Task: estimate the PET-MAD-S 1.6 (machine-learned potential) result for AsS3Y4 (I4/mmm, no. 139).
Answer: bulk elastic modulus 88 GPa

Task: estimate the PET-OMAD-S (machine-learned potential) result for Pd3Cu (Pmm2).
Answer: bulk elastic modulus 184 GPa

Task: estimate the PET-MAD-S 1.6 (machine-learned potential) result for Hg3Mg3S4Se2 (Cm, no. 8).
Answer: bulk elastic modulus 52 GPa

Q: What does PET-OMat-S (machine-learned potential) give for AlInNi2Pd2Ti2 (P-4m2, no. 115)?
A: The bulk elastic modulus is 147 GPa.

Task: estimate the DFT (PBEsol) result for Hg3S4Te2Zn3 (Cm, no. 8).
Answer: bulk elastic modulus 57 GPa

Task: estimate the MACE-MPA-0 (machine-learned potential) result for Cu3Zn5 (Cmmm, no. 65).
Answer: bulk elastic modulus 95 GPa

Task: estimate the DFT (PBEsol) result for Ca2O4Si (P21/m, no. 11).
Answer: bulk elastic modulus 106 GPa
Experiment gives Ca2O4Si (P21/c) a bulk modulus of 103 GPa (powder).

Q: What does DFT (PBEsol) give for As4CdGe2Mg (I-4, no. 82)?
A: The bulk elastic modulus is 59 GPa.

Q: What does MACE-MPA-0 (machine-learned potential) give for ordered Si1.5Ge1.5N4 (R-3m, no. 166)?
A: The bulk elastic modulus is 247 GPa.

Q: What does DFT (PBEsol) give for CdSe6Sn5 (C2/m, no. 12)?
A: The bulk elastic modulus is 56 GPa.

Q: What does DFT (PBEsol) give for AgIrTi4 (P4/mmm, no. 123)?
A: The bulk elastic modulus is 152 GPa.

Task: estimate the PET-MAD-S 1.6 (machine-learned potential) result for HfInTi2 (Pmmm, no. 47).
Answer: bulk elastic modulus 95 GPa